| crystal | symmetry | system | method | remark | result | lab value |
|---|---|---|---|---|---|---|
| WHfSe2Te2 | P-6m2 | As substituting for Te, 1 in 8 | PBE+D3(BJ) | - | substitution energy E_sub 0.44 eV | - |
| monoclinic arsenic tritelluride | C2/m, No. 12 | S dopant on a Te site (site 2 of 3), 1 in 18 | PBE+D3(BJ) | doubtful | substitution energy E_sub -0.28 eV | - |
| orthorhombic ordered Cd0.8Zn0.2S0.4Se0.6 | Imm2, No. 44 | - | Stillinger-Weber (force field) | without LO-TO splitting | highest phonon wavenumber at q = 0 (without LO–TO splitting) 415 cm-1 | - |
| Ga2AlP2As | Cm | - | SevenNet-0 (machine-learned potential) | - | Voigt–Reuss–Hill shear modulus 32.21 GPa; isotropic Young's modulus in the Voigt–Reuss–Hill (VRH) scheme 84.54 GPa | - |
| monoclinic ordered Hf0.8Zr0.2N | C2/m, No. 12 | neutral H interstitial, 30-atom cell | LAK | - | density of electronic states g(E) within roughly 0.4 eV on either side of the Fermi level 0.273 states/eV per atom | - |
| Ni2AgSn | Fm-3m | (110) surface, 6.5 Å film | PET-OMAD-S (machine-learned potential) | - | γ_surf 1.26 J m-2 | - |
| cubic cobalt | Fm-3m, No. 225 | - | PBEsol | - | total magnetic moment per atom 1.65 μB/atom | saturation moment per atom = 1.7 μB (fcc, bulk phase value) |
| cubic strontium fluoride | Fm-3m, No. 225 | neutral H interstitial, 24-atom cell | HSE06@PBE | - | calculated max. energy gap near EF 5.177 eV; calculated electronic gap between occupied and empty levels 5.177 eV; net spin magnetic moment per cell 1 μB; highest spin moment of any atom 0.258 μB | - |
| brucite H2MgO2 | P-3m1 | sheet, 4 layers | vdW-DF-cx | - | valence band maximum below the vacuum level 4.45 eV | - |
| zinc-blende ZnS | F-43m | (110) surface, 17.0 Å film | LDA | - | valence band maximum below the vacuum level 6.05 eV | ionisation energy = 7.5 eV ((110) face, photoemission) |
| tetragonal MgHg2Te3(100) surface | I-4m2, No. 119 | 6.9 Å film | PBE | - | electron affinity χ 4.02 eV | - |
| WMo2 | - | (110) film, about 9 Å thick, with Re for the outermost Mo | r²SCAN+SOC | - | workfunction 4.95 eV | - |